Calculated properties

Cd3ZnTe3Se (R3m) was studied in SevenNet-0 (machine-learned potential), where its bulk modulus equals 35 GPa.
Within PBE, Mn substituting for Mg (Mn_{Mg}) in MgFeB4 (P6/mmm) (1 in every 4 substituted) is found to have a substitution energy of -0.01 eV.
Experimentally, bulk CdSe0.2Te0.8 (alloy, F-43m) has a band gap of 1.43 eV (photoluminescence). Within PBEsol, an ordered CdSe0.2Te0.8(010) slab (R3m) (9.3 Å slab) is found to have a computed band gap of 1.30 eV.
Within PBE, a ScCoTe(110) slab (F-43m) (4.3 Å slab) is found to have an ionization energy of 3.47 eV.